Ti5Se in C2/m by r2SCAN => K$_{0}$ 107 GPa
TiDyO$_{3}$Cl in C2/m, No. 12 by r2SCAN => K$_{0}$ 103 GPa
In$_{3}$Au$_{2}$Gd$_{3}$ in P$\bar{6}$2m, No. 189, (10$\bar{1}$0) surface plane by r²SCAN+rVV10 => surface energy 1.29 J/m2
Be$_{3}$ZnTe$_{4}$ in P$\bar{4}$3m, No. 215 by HSE06 => calculated min. direct gap 2.70 eV, calculated fundamental gap including spin–orbit effects 2.39 eV
InSr$_{2}$F$_{7}$ in P2$_{1}$/c, No. 14 by r2SCAN => volume 13.9 A^3/atom [observed: volume 13.81 Å³/atom (diffraction)]
InCa in Pm$\bar{3}$m, No. 221 by RPA on RPBE's orbitals, for r²SCAN's lowest face => surface formation energy calculated within the random-phase approximation (RPA) 0.74 J/m2
VCu$_{2}$KSe$_{4}$ in Ama2, No. 40 by r²SCANh => heat of formation -0.86 eV/atom
Ga$_{5}$Cu$_{12}$Dy$_{2}$ in R$\bar{3}$m, No. 166 by r2SCAN => volume 14.2 A^3/atom